Simulation summary

IrTe2 in C2/m, +2% biaxial strain in the (001) plane by PET-MAD-S 1.6 (machine-learned potential) => average volume per atom 25 Å³ per atom [observed: unstrained IrTe2 (C2): volume = 23.77 Å³/atom (100 K, diffraction)]
GeSi3 in P-4m2, +1% biaxial strain in the (100) plane by DFT-PBEsol => lowest optical phonon frequency at Γ (imaginary shown as negative) 118.5 1/cm
monoclinic W3TiS4Te4 in Pm by r²SCAN+D3(BJ) => average Ti-site bond length (2 nearest neighbors) 2.337 Å
hexagonal ZrReSi in P-62m by DFT-PBE => electronic density of states near the Fermi level (within about 0.2 eV) 0.267 states/eV per atom
InS, sheet by DFT-PBE => CBM depth below vacuum 4.7 eV
CuGaCl4 in P2/m by PBE+D3(BJ) (remark: doubtful) => hole effective mass (harmonic mean over directions) 5.091 mₑ
cubic Sn4Ge3C in P-43m by LAK (remark: doubtful: it includes the strain energy of another functional's geometry) => ΔE_f 0.4 eV atom⁻¹
tetragonal TiTaCo3Al3 in P-4m2 by PET-OMat-S (machine-learned potential) => elastic stiffness constant C44 78.91 GPa, Hill-averaged Poisson ratio 0.326, longitudinal sound speed in the polycrystalline material 5.538 km/s, aggregate shear-wave velocity V_S 2.811 km/s, θ_D from elastic constants 392.1 K
GaAlPSb in Pmm2, +2% biaxial strain in the (010) plane by PET-OMat-S+D3(BJ) (machine-learned potential) => strain energy E_s 7.619 meV atom⁻¹, avg. in-plane stress (+ = tension) 2.489 GPa
hexagonal WSiC2 in P63mc by DFT-PBEsol => average volume per atom 12 Å³ per atom
rhombohedral Mg2PI in R3m by SevenNet-l3i5+D3(BJ) (machine-learned potential) => elastic stiffness constant C11 63.66 GPa, elastic stiffness constant C12 38.39 GPa, elastic stiffness constant C13 17.96 GPa, elastic stiffness constant C33 59.29 GPa, elastic stiffness constant C44 -0.73 GPa
tetragonal Sc3Si6N11 in P4bm by GFN1-xTB (tight binding) => average volume per atom 12 Å³ per atom